SevenNet-l3i5 (machine-learned potential) run on rhombohedral intermetallic LaY2Fe9 (R-3m, #166) finished: elastic constant C44 = 24.88 GPa, Poisson's ratio (Hill average) = 0.367, longitudinal speed of sound in a polycrystal = 4.374 km/s, transverse speed of sound in a polycrystal = 2.004 km/s, elastic Debye temperature = 267.9 K
HSE12s run on tetragonal intermetallic FePt3Zn2 (P4/mmm, #123) finished: magnetic moment = 0.71 μB/atom
TASK run on orthorhombic ZnMoO4 (zinc molybdenum oxide) (Cmcm, #63) finished: computed band gap = 4.28 eV [measured: ZnMoO4 (P2/c): band gap = 3.17 eV (powder, diffuse reflectance)]
r2SCAN+SOC run on tetragonal Mg2TaPt4Si3 (magnesium tantalum platinum silicide) (P-4m2, #115) finished: computed band gap = 0.00 eV
PET-OMat-S+D3(BJ) (machine-learned potential) run on RbVBr6 (F-43m), +4.5% uniaxial strain along [001] finished: energy relative to the unstrained cell = 1.395 meV/atom, uniaxial stress, positive in tension = 0.286 GPa
LDA run on tetragonal intermetallic YCoGa5 (P4/mmm, #123) finished: formation energy = -0.54 eV/atom
MACE-MPA-0 (machine-learned potential) run on tetragonal BaSrMg2Si2 (barium strontium magnesium silicide) (P4mm, #99), -1.2% strain applied along the [100] axis finished: energy relative to the unstrained cell = 0.834 meV/atom, uniaxial stress, positive in tension = -0.807 GPa
HSE06+D3 run on γ-GaSe (R3m), at 4.5 GPa finished: computed band gap = 1.46 eV [measured: GaSe (R3m) at ambient pressure: band gap = 2.0 eV]
PET-MAD-S 1.6 (machine-learned potential) run on orthorhombic CaMgF4 (calcium magnesium fluoride) (Cmcm, #63) finished: volume = 12.9 Å³/atom
HSE06 run on SrTlO6I (P312) finished: bulk modulus = 85 GPa
LDA run on cubic URhSb (uranium rhodium antimonide) (F-43m, #216) finished: volume = 22.2 Å³/atom
PBEsol run on monoclinic intermetallic NiAu2 (C2/m, #12) finished: bulk modulus = 185 GPa